Within HSE06, La2ZrO5 [Pnma] is found to have an average volume per atom of 15.6 Å³/atom.

Within r²SCAN, Ta3NbW [I4mm, tetragonal] is found to have an average volume per atom of 17.5 Å³/atom.

Th2NiC2 [I4/mmm] was studied in r²SCAN, where its average volume per atom equals 17.5 Å³/atom.

potassium monophosphide (KP) [P212121, orthorhombic] was studied in HSE06, where its average volume per atom equals 28.2 Å³/atom. As measured, it has a volume of 27.59 Å³/atom (diffraction).

Within HSE06, Li2ZrN2 [P-3m1] is found to have an average volume per atom of 10.0 Å³/atom.

Within r2SCAN+rVV10, Mg2Cd2TeSe3 [Cm] is found to have an average volume per atom of 28.7 Å³/atom.

Within r2SCAN+rVV10, HgBi2 [P-3m1, trigonal] is found to have an average volume per atom of 32.2 Å³/atom.

Within r²SCAN, BaLa2O2 [I4/mmm] (no spin) is found to have an average volume per atom of 34.9 Å³/atom.